Simulation summary

ScIn3N4 (space group Pm-3m)
functional: PBE
mean atomic volume: 12.7 Å³/atom

SnSc$_2$GeSb$_2$Te$_8$ (space group C222)
functional: PBE
mean atomic volume: 32.4 Å³/atom

CsRbPdCl6 (space group F-43m)
functional: r2SCAN
mean atomic volume: 28.8 Å³/atom

AlGa$_3$O$_6$ (space group Cm)
functional: LDA
mean atomic volume: 10.1 Å³/atom

SnF$_4$ (stannic fluoride) (space group I4/mmm)
functional: PET-MAD-S 1.6+D3(BJ) (machine-learned potential)
mean atomic volume: 13.0 Å³/atom
experiment: volume = 13.01 Å³/atom (diffraction)

Cd$_4$Se$_3$S (space group P$\bar{4}$3m)
functional: revPBE+D3(BJ)
mean atomic volume: 27.5 Å³/atom

IrTiO$_4$ (space group Cmmm)
functional: PBE
mean atomic volume: 10.9 Å³/atom

HfSn3S8 (space group C2/m)
functional: PET-OMat-S+D3(BJ) (machine-learned potential)
mean atomic volume: 22.4 Å³/atom

AlGa$_3$Sb$_4$ (space group P3m1)
functional: PBEsol
mean atomic volume: 28.7 Å³/atom

PbMgO$_2$ (space group P4mm)
functional: MACE-MPA-0+D3(BJ) (machine-learned potential)
mean atomic volume: 17.0 Å³/atom

Sn$_2$CuAu (space group Pnnm)
functional: LDA
mean atomic volume: 20.0 Å³/atom

NbTaY$_3$La$_3$O$_{14}$ (space group P1)
functional: PBEsol
mean atomic volume: 13.7 Å³/atom

Pb$_5$S$_2$Se$_3$ (space group C2/m)
functional: PBE
mean atomic volume: 28.8 Å³/atom

Cu2SnBi (space group P-6m2)
functional: PBEsol
mean atomic volume: 19.7 Å³/atom

In$_2$ScYN$_4$ (space group Pmm2)
functional: PET-OMat-S+D3(BJ) (machine-learned potential)
mean atomic volume: 12.8 Å³/atom

MgGeN$_2$ (magnesium germanium nitride) (space group R3m)
functional: r2SCAN
mean atomic volume: 11.9 Å³/atom

Ga2AlAs3 (space group Imm2)
functional: PET-OMAD-S (machine-learned potential)
mean atomic volume: 22.8 Å³/atom

α-germanium(II) selenide
functional: rev-vdW-DF2
mean atomic volume: 23.6 Å³/atom
experiment: volume = 22.91 Å³/atom (diffraction)

AlSb (aluminium antimonide) (space group F$\bar{4}$3m)
functional: LDA
mean atomic volume: 28.4 Å³/atom
experiment: volume = 28.86 Å³/atom (diffraction)

α-plumbous fluoride
functional: CHGNet 0.3.0 (machine-learned potential)
mean atomic volume: 16.9 Å³/atom
experiment: volume = 15.91 Å³/atom (diffraction)

AlB2-type vanadium diboride (space group P6/mmm)
functional: PBE
mean atomic volume: 7.8 Å³/atom
experiment: volume = 7.93 Å³/atom (295 K, diffraction)

Sr4AlIn3Sn4 (space group P3m1)
functional: PBEsol
mean atomic volume: 29.7 Å³/atom

W$_4$NbTa$_3$ (space group Pmmm)
functional: optB88-vdW
mean atomic volume: 17.1 Å³/atom

ThFe2CSi (space group Cmcm)
functional: MACE-MPA-0 (machine-learned potential)
mean atomic volume: 14.1 Å³/atom